Computed values

We ran ADP (force field) on hexagonal close-packed Nb (remark: doubtful: it relaxed to a cell whose proportions differ from the given one's by over 8%) and found that its V/N is 17.2 Å3/atom. Experimentally, Nb (Im-3m) has a volume of 18.56 Å³/atom (diffraction). We ran MACE-MPA-0 (machine-learned potential) on VO2 [P21/c, #14] and found that its V/N is 9.7 Å3/atom. When VO2 (P21/c) is measured, the volume is 9.79 Å³/atom (diffraction). When SiSn [Pm-3m] is calculated with DFT-LDA, the V/N is 20.3 Å3/atom. When wurtzite ZnS [P63mc] (started as wurtzite) is calculated with r2SCAN meta-GGA, the V/N is 19.6 Å3/atom. In the lab, it shows a volume of 19.81 Å³/atom (diffraction). We ran MACE-MPA-0 (machine-learned potential) on ThSbTe [P4/nmm] (+1% biaxial strain in the (001) plane) and found that its V/N is 30.3 Å3/atom. When MgCdC12 [P6/mmm, #191] (5 GPa) is calculated with DFT (PBEsol), the V/N is 10.5 Å3/atom. When In2AuGaP4 [Pmm2, #25] (ε_biax = +2.4% in the (100) plane) is calculated with DFT (PBEsol), the V/N is 23.4 Å3/atom. We ran MACE-MPA-0 (machine-learned potential) on In2GaAlN4 [P3m1, #156] and found that its V/N is 13.6 Å3/atom. When CuInNF [P3m1, #156] is calculated with BLYP, the V/N is 16.7 Å3/atom. When ZnTe [F-43m] is calculated with PBE+D3(BJ), the V/N is 28.6 Å3/atom. Measurements on it find a volume of 28.22 Å³/atom (diffraction). When BaSrNb2O6 [P4/mmm, #123] (3 GPa) is calculated with DFT (PBE), the V/N is 13.5 Å3/atom. We ran r2SCAN+rVV10 on ScCl3 [R-3, #148] (ε_biax = +3% in the (0001) plane) and found that its V/N is 26.9 Å3/atom. Measurements on unstrained ScCl3 (R-3) find a volume of 26.11 Å³/atom (293 K, diffraction).